WC gives CuCa₄ [Pm3̄m] a D(E) averaged from about 0.2 eV below to about 0.2 eV above EF of 1.004 states/eV per atom. DFT-HSE06 predicts that MoNb₂Hf [P4/mmm] (shear strain of +3% between the [001] and [100] directions) has a min. optical phonon freq. at Γ (imag. as negative) of 103.1 cm^-1. DFT-HSE06 predicts that GaAl3Sb3As [Pmm2] (-1.5% biaxial strain in the (100) plane) has a unit-cell edge length a of 4.320 Å, a lattice parameter b of 8.433 Å, a c-axis length of 5.939 Å, a volumetric mass density of 4.535 g/cm^3, an average nearest-neighbor distance of 2.551 Å and a minimum first-shell distance around As of 2.456 Å. DFT-PBEsol predicts that GaSb (gallium antimonide) has an average κL at 300 K of 32.35 W/mK and a κl,avg (300 K, no isotope scattering) of 33.24 W/mK. In experiments on it, the thermal conductivity is 0.33 W/(cm K) (zincblende). PBEsol+D3(BJ) predicts that Cs₂RbOCl [P4/mbm] has a ΔHf of -1.70 eV/atom. DFT-PBEsol gives Ga (gallium) [Cmcm] (at 9 gigapascals) (remark: doubtful) a lattice parameter b of 7.840 Å. In experiments on Ga (Cmcm), a = 2.9, b = 8.13, c = 3.17 Å (257 K, diffraction, on the paper's own axes). MACE-MPA-0 (machine-learned potential) predicts that SiSe₂ (silicon diselenide) [Fdd2] (at the lattice parameters of GeSe₂) has a min. optical phonon freq. at Γ (imag. as negative) of 24.82 cm^-1. DFT-PBEsol predicts that LuSi₂NbO₈ [I4̄m2] (remark: without LO-TO splitting) has a highest Γ-point phonon frequency of 1052 cm^-1.